DFT results

PBEsol gives the (110) facet of tetragonal BSbO₄ (I4₁/amd) (d_slab = 4.4 Å) an electron affinity of 6.50 eV. In the lab, In (I4/mmm) shows a mean surface energy of 0.674 J/m² (high temperature, near melting point). LDA predicts that the (100) surface of In (I4/mmm) (10.1 Å film) (remark: doubtful: it includes the strain energy of another functional's geometry) has a surface energy of 0.56 J/m2. PBE gives the (010) facet of orthorhombic MoW₅ (Cmmm) (d_slab = 6.7 Å) a work function of 4.88 eV. PET-OMAD-S (machine-learned potential) predicts that monoclinic Ta₅NbC₆ (C2/m) has a shear modulus (Hill average) of 153.5 GPa, a Young's modulus (Hill average) of 393.8 GPa, a Poisson's ratio (Hill average) of 0.282, a longitudinal speed of sound in a polycrystal of 6.123 km/s, a transverse speed of sound in a polycrystal of 3.371 km/s and an elastic Debye temperature of 503.6 K. r2SCAN predicts that the (001) facet of B19 TiPt (Pmma) (d_slab = 9.6 Å) has a work function of 3.93 eV. PET-OMat-S (machine-learned potential) predicts that trigonal Cd₆S₃TeSe₂ (P31m) has a volume of 29.0 Å³/atom. Experimentally, SrC2 (I4/mmm) has a volume of 19.09 Å³/atom (diffraction). PBE predicts that tetragonal SrC2 (I4/mmm) has a volume of 19.2 Å³/atom. PBE gives LaY3Al8 (P-4m2) a calculated band gap of 0.00 eV.